{"formula": "Ni2InSb", "sg": "Pmn21", "case": "(100) surface, 7.7 Å film", "xc": "AM05", "density of states within about 0.2 eV of the Fermi energy [states/eV per atom]": 0.585}
{"formula": "Si₄C₃Ge", "sg": "No. 38", "case": "boron dopant on a carbon site (B_C) (site 1 of 2), 16.7% B doping", "xc": "RPBE", "density of states within about 0.4 eV of the Fermi energy [states/eV per atom]": 0.100}
{"formula": "TaGe₂", "sg": "No. 153", "xc": "DFT-r2SCAN", "density of states within about 0.4 eV of the Fermi energy [states/eV per atom]": 0.303}
{"formula": "PbAlRh₄Zr₂", "sg": "No. 166", "xc": "DFT-r2SCAN", "density of states within about 0.4 eV of the Fermi energy [states/eV per atom]": 0.540}
{"formula": "trigonal BaSi₂", "case": "neutral native barium interstitial (Baᵢ), Si-rich environment, 54 atoms per supercell", "xc": "PET-OMat-S (machine-learned potential)", "energy of formation [eV]": 4.92}
{"formula": "Ga₄Na(1 0 0) surface", "sg": "No. 139", "case": "t_film = 4.2 Å", "xc": "DFT-PBEsol", "remark": "doubtful", "density of states within about 0.2 eV of the Fermi energy [states/eV per atom]": 0.315}
{"formula": "chalcopyrite InCuSe₂", "sg": "No. 122", "xc": "CHGNet 0.3.0 (machine-learned potential)", "average volume per atom [A^3/atom]": 25.3, "measured": "volume = 24.24 Å³/atom (diffraction)"}
{"formula": "MnP-type PdSi(1 0 0) surface", "case": "t_film = 13.9 Å", "xc": "DFT-PBEsol", "density of states within about 0.2 eV of the Fermi energy [states/eV per atom]": 0.378}
{"formula": "In₂ScYN₄", "sg": "No. 8", "xc": "DFT-r2SCAN", "remark": "doubtful: it includes the strain energy of another functional's geometry", "E_form [eV per atom]": -1.00}
{"formula": "Ni₆Ca₂P₅", "sg": "No. 139", "case": "arsenic dopant on a phosphorus site (As_P) (site 1 of 3), 10% As doping", "xc": "DFT-PBEsol", "density of states within about 0.4 eV of the Fermi energy [states/eV per atom]": 0.554}
{"formula": "low quartz (SiO₂)", "case": "(0001) slab, t_film = 5.5 Å", "xc": "vdW-DF", "electron affinity (EA) [eV]": 5.13, "measured": "SiO2 (phase not stated): electron affinity = 0.9 eV"}
{"formula": "Al₂CoCu(1 1 0) surface", "sg": "No. 123", "case": "t_film = 8.0 Å", "xc": "MACE-MPA-0 (machine-learned potential)", "E_surf [J m⁻²]": 1.48}
{"formula": "ordered Mg₀.₂₅Hg₀.₇₅S", "sg": "No. 156", "xc": "DFT-PBEsol", "E_form [eV per atom]": -0.50}
{"formula": "1T-TiTe2", "sg": "P-3m1", "case": "neutral H interstitial, 27-atom cell", "xc": "r2SCAN+D3(BJ)", "density of states within about 0.4 eV of the Fermi energy [states/eV per atom]": 0.406}
{"formula": "MgSc2S4", "sg": "Fd-3m", "xc": "DFT-r2SCAN", "average volume per atom [A^3/atom]": 21.7, "measured": "volume = 21.43 Å³/atom (diffraction)"}
{"formula": "FeB-type TiSi", "sg": "Pnma", "case": "(001) surface, 5.0 Å film", "xc": "vdW-DF-C09", "remark": "doubtful: it includes the strain energy of another functional's geometry", "E_surf [J m⁻²]": 2.86}